First-principles data

rhombohedral Li₂MgMnPd₄ [R-3m, rhombohedral], (0001) plane strained biaxially by -1.2%
functional: PET-OMat-S (machine-learned potential)
strain energy E_s: 2.452 meV/atom
⟨σ_∥⟩ (tension positive): -2.277 GPa

trigonal CdHgTe₂ [P3m1, trigonal], P3m1-type order, 25% pairs of dissimilar atoms
functional: PET-MAD-S 1.6 (machine-learned potential)
energy per atom referenced to the P3m1-ordered phase with 38% unlike pairs: -0.336 meV/atom

rhombohedral PbCdTe₂ [R-3m, rhombohedral]
functional: DFT-LDA
remark: without LO-TO splitting
highest Γ-point phonon frequency: 119 cm-1

tetragonal CaHfO₂I₂ [P4mm, tetragonal], under an applied pressure of 2 GPa
functional: HSE06@PBE
calculated band gap: 2.1 eV

cubic Pb₂TiZrO₆ [Fm-3m, cubic]
functional: DFT (PBE)
calculated E_g (direct): 2.523 eV

tetragonal Mn₂ReCSn [P4/mmm, tetragonal], +1% biaxial (001) strain at constant perpendicular cell length
functional: DFT (PBEsol)
mean distance to the closest neighbouring atom: 2.147 angstrom
shortest Mn nearest-neighbour distance: 1.969 angstrom
largest Mn–ligand distance in the first coordination shell: 1.969 angstrom

2H-AgCoO2 [P63/mmc], +0.75% biaxial strain in the (0001) plane
functional: DFT (PBEsol)
lowest ω_opt(Γ) (< 0 if imaginary): 43.78 cm-1

fluorite cadmium fluoride, [110] axis strained uniaxially by -4.5%
functional: PET-OMat-S (machine-learned potential)
volume: 14 A^3/atom
experimental value: unstrained CdF2 (Fm-3m): volume 13.03 Å³/atom (diffraction)

LaPbAlTiO6 [F-43m]
functional: DFT (PBE)
enthalpy of formation: -2.8 eV per atom

Rh [Fm-3m]
functional: WC
elastic modulus C44: 211.4 GPa
experimental value: C44 184 GPa (single crystal)

hexagonal W₃ZrS₄Se₄ [P-6m2, hexagonal]
functional: PBE+D3(BJ)
theoretical density: 7.745 g/cm³
mean distance to the closest neighbouring atom: 2.512 angstrom
unit-cell edge length a: 3.278 angstrom
lattice parameter c: 25.04 angstrom
⟨d⟩ from the Zr site to its 6 NNs: 2.641 angstrom

In3As2Sb [P3m1]
functional: PET-OMAD-S (machine-learned potential)
polycrystalline shear modulus in the Voigt-Reuss-Hill approximation: 21.65 GPa
Young's modulus E in the Hill approximation: 56.35 GPa
elastic modulus C11: 80.79 GPa
elastic modulus C12: 31.57 GPa
elastic modulus C13: 28.31 GPa
elastic modulus C33: 87.85 GPa

TaWMo2Se8 [P-6m2], -0.8% biaxial strain in the (0001) plane
functional: PBE+D3(BJ)
unit-cell edge length a: 3.291 angstrom
lattice parameter c: 25.46 angstrom
theoretical density: 8.265 g/cm³
mean distance to the closest neighbouring atom: 2.542 angstrom
shortest Mo nearest-neighbour distance: 2.529 angstrom
largest Mo–ligand distance in the first coordination shell: 2.530 angstrom

2H-tungsten diselenide
functional: HSE06@PBE
calculated band gap: 1.4 eV
experimental value: band gap 1.2 eV (indirect)

trigonal AlBAs₂ [P-3m1, trigonal]
functional: DFT-LDA
volume: 17 A^3/atom

Bi2Te3 [R-3m]
functional: GFN1-xTB (tight binding)
polycrystalline shear modulus in the Voigt-Reuss-Hill approximation: 18.43 GPa
Young's modulus E in the Hill approximation: 50.39 GPa
elastic modulus C11: 90.25 GPa
elastic modulus C12: 37.90 GPa
elastic modulus C13: 58.38 GPa
elastic modulus C33: 80.00 GPa
experimental value: shear modulus 18 GPa (polycrystal, 300 K, resonant ultrasound), Young's modulus 32 GPa, C11 68.47 GPa (single crystal, 300 K), C12 21.77 GPa (single crystal, 300 K), C13 27.04 GPa (single crystal, 300 K), C33 52 GPa (Brillouin scattering near the c axis)

tetragonal lead zirconate (PbZrO₃) [P4mm, tetragonal]
functional: GLLB-SC
directionally averaged hole effective mass (harmonic mean): 0.706 m_0

tetragonal Pb₂HfTiO₆ [P4mm, tetragonal], (001) plane strained biaxially by -0.8%
functional: DFT (PBE)
strain along the (001) plane normal: 2.092 %

rhombohedral Au₄InBi [R3, rhombohedral], [0001] axis strained uniaxially by -3%
functional: PET-MAD-S 1.6 (machine-learned potential)
remark: without LO-TO splitting
highest Γ-point phonon frequency: 172 cm-1

anti-Ruddlesden-Popper Sr₄Sb₂O, shear strain of +2.25% between the [100] and [001] directions
functional: DFT (PBEsol)
calculated band gap: 0.8 eV

rhombohedral Li₂I₃ [R-3c, rhombohedral], under an applied pressure of 4 GPa
functional: DFT-LDA
density of states within about 0.2 eV of the Fermi energy: 0.504 states/eV per atom

wurtzite SiGe
functional: HSE06@PBE
calculated band gap: 1.0 eV
experimental value: Si0.5Ge0.5 (alloy, amorphous): optical gap 1.43 eV (film, hydrogenated a-Si,Ge:H, about 50 at.% Ge, magnetron sputtered, Tauc plot)

SrFeO2 [P4/mmm]
functional: r2SCAN meta-GGA
net magnetization: 0.9 μB per atom

PbGeCS [P3m1], -1% biaxial strain in the (0001) plane
functional: r2SCAN+D3(BJ)
calculated band gap: 0.0 eV

Hf2ZrS6 [P-3m1], +1.5% shear strain between [11-20] and [1-100]
functional: HSE06@PBE
calculated E_g (direct): 2.531 eV

BiSBr, sheet
functional: DFT (PBE)
CBM depth below vacuum: 5.0 eV

tetragonal TiCuAl₂ [P4/mmm, tetragonal], using the CoCuAl₂ cell parameters
functional: DFT (PBEsol)
⟨ρλ⟩ (orientational average): 10.37 10⁻¹⁶ Ω m²
ρλ figure of merit for basal-plane transport: 13.40 10⁻¹⁶ Ω m²
ρλ along the c-axis: 7.147 10⁻¹⁶ Ω m²
Hill-averaged Poisson ratio: 0.327
polycrystalline longitudinal sound velocity: 7.869 km s⁻¹
S-wave velocity of the polycrystalline material: 3.989 km s⁻¹

Na5LiS6 [Amm2], -1.5% biaxial strain in the (001) plane
functional: r2SCAN meta-GGA
calculated E_g (direct): 2.036 eV

hexagonal lithium arsenide (Li₃As) [P6/mmm, hexagonal]
functional: HSE06@PBE
calculated band gap: 1.5 eV

hexagonal cobalt(II) telluride (CoTe) [P6₃/mmc, hexagonal]
functional: DFT (PBEsol)
remark: doubtful: it includes the strain energy of another functional's geometry
enthalpy of formation: -0.1 eV per atom
experimental value: formation enthalpy -37.6 kJ/mol (NiAs type, 298 K)

cubic SnGe [F-43m, cubic]
functional: DFT (PBEsol)
volume: 29 A^3/atom

NaZnP [P4/nmm]
functional: DFT (PBE)
bulk modulus B: 45 GPa